GW (G₀W₀@r2SCAN) gives rhombohedral Cu4P10Sn (R3m) a calculated band gap of 0.98 eV.
HSE06 hybrid DFT gives monoclinic Ca6F3N2O (C2/m) a calculated band gap of 1.28 eV.
GW (G₀W₀@r2SCAN) predicts that half-Heusler HfRhSb (F-43m) has a calculated band gap of 1.39 eV.
HSE06 hybrid DFT predicts that monoclinic Cu3O4Ti (C2/m) has a calculated band gap of 2.15 eV. When Cu3O4Ti (phase not stated) is measured, the optical gap is 2.15 eV (powder, Tauc plot with exponent 1/2, UV-Vis DRS Tauc plot).
GW (G₀W₀@r2SCAN) gives orthorhombic PtSSn (Pca21) a calculated band gap of 0.89 eV.
G₀W₀@r2SCAN gives pyrite FeS2 (Pa-3) (geometry optimized with r2SCAN) a calculated band gap of 1.02 eV.
GW (G₀W₀@r2SCAN) predicts that Ca2AuSb (Fm-3m) has a calculated band gap of 0.57 eV.
G₀W₀@r2SCAN predicts that monoclinic BiO12Pb3V3 (Cc) (geometry optimized with r2SCAN) has a calculated band gap of 4.15 eV.
HSE06 hybrid DFT gives cubic Br15RuZr6 (Im-3m) a calculated band gap of 0.18 eV.
GW (G₀W₀@r2SCAN) gives tetragonal ordered CuIn0.5Ga0.5S2 (I-42m) a calculated band gap of 1.37 eV.
r2SCAN meta-GGA gives orthorhombic Ba2Zn (Cmc21) a calculated band gap of 0.00 eV.
HSE06 hybrid DFT predicts that cubic Ag3F12KLi4 (Im-3) has a calculated band gap of 0.12 eV.
GW (G₀W₀@r2SCAN) gives orthorhombic CuKS4Tb2 (Cmcm) (remark: 4f levels left out) a calculated band gap of 2.29 eV.
r2SCAN+U predicts that orthorhombic BiO12W4 (Fmmm) has a calculated band gap of 0.00 eV.
GW (G₀W₀@r2SCAN) predicts that tetragonal CuInS4Si (I-4) has a calculated band gap of 2.83 eV.
HSE06 hybrid DFT predicts that CaInF6 (Fm-3m) has a calculated band gap of 0.30 eV.
vdW-DF3-opt2 predicts that tetragonal GaTe2Tl (I4/mcm) has a calculated band gap of 0.26 eV. Measurements on it find a band gap of 0.84 eV (thermal gap from electrical transport).
GW (G₀W₀@HSE06) gives monoclinic ordered CuInSe1.5S0.5 (C2) a calculated band gap of 1.14 eV. When CuInSe1.5S0.5 (alloy, I-42d) is measured, the band gap is 1.0 eV (film, spray pyrolysis).
HSE06 hybrid DFT predicts that hexagonal Ca3O3S4V2 (P63) has a calculated band gap of 1.92 eV.
GW (G₀W₀@r2SCAN) gives Cu2InAlSeS3 (P1) a calculated band gap of 1.87 eV.
G₀W₀@PBE predicts that beta-AgI (P63mc) (on the r2SCAN+rVV10 structure) has a calculated band gap of 2.87 eV. Measurements on it find a band gap of 2.8 eV.
HSE06 hybrid DFT gives orthorhombic F2N4NbSr5 (Amm2) a calculated band gap of 0.98 eV.
GW (G₀W₀@r2SCAN) predicts that ceria (CeO2) has a calculated band gap of 3.25 eV. In the lab, it shows a band gap of 3.19 eV.
G₀W₀@r2SCAN, plus r2SCAN's shift by spin-orbit coupling predicts that orthorhombic BaO8SeV2 (Pnma) (geometry optimized with r2SCAN) has a calculated band gap of 3.45 eV. Experimentally, BaO8SeV2 (Pnma) has a band gap of 2.13 eV (powder, UV-vis diffuse reflectance).
HSE06 hybrid DFT gives monoclinic Na3Pu2ScSe6 (C2/m) a calculated band gap of 1.94 eV.
HSE06 hybrid DFT gives Ag2Ni2SbO6 (C2/m) a calculated band gap of 0.54 eV.
HSE06 hybrid DFT gives rhombohedral NpO6Rb4 (R-3c) a calculated band gap of 1.35 eV.
GW (G₀W₀@r2SCAN) gives trigonal ordered Mg0.2Zn0.8O (P3m1) a calculated band gap of 3.42 eV. As measured, Mg0.2Zn0.8O (wurtzite, P63mc) has a band gap of 3.58 eV (film, 300 K, UV-Vis transmittance and reflectance).
G₀W₀@r2SCAN, plus r2SCAN's shift by spin-orbit coupling predicts that orthorhombic CsCuS3Zr (Cmcm) (geometry optimized with r2SCAN) has a calculated band gap of 1.73 eV. In experiments on CsCuS3Zr (Cmcm), the band gap is 1.42 eV (diffuse reflectance).
GW (G₀W₀@r2SCAN) predicts that tetragonal BeCu2Se4Si (I-42m) has a calculated band gap of 1.89 eV.
G₀W₀@r2SCAN, plus r2SCAN's shift by spin-orbit coupling gives monoclinic Ba2O8V2Zn (P21/c) (geometry optimized with r2SCAN) a calculated band gap of 5.72 eV.
HSE06 hybrid DFT gives tetragonal Br2Cl4Rb2Rh (I4/mmm) a calculated band gap of 0.74 eV.